- Ga₃SmK₃B₁₂S₁₂I (P6₃22, hexagonal): r²SCAN mean atomic volume 21.1 Å³/atom [measured: volume = 21.05 Å³/atom (293 K, diffraction)]
- TiRu₂Ge (Fm3̄m, cubic): r²SCAN+rVV10 formation energy from the elements -0.78 eV atom⁻¹
- cadmium orthosilicate (Fddd, orthorhombic): RPBE orientation-averaged shear modulus G 34.7 GPa, isotropic modulus of elasticity E 92.4 GPa, isotropic Poisson's ratio 0.333, elastic constant C11 128 GPa, elastic constant C12 40.1 GPa, elastic constant C13 108 GPa
- Cs2AgVS4 (Fddd), on the r2SCAN+rVV10 structure: LC-ωPBE calculated direct band gap 7.42 eV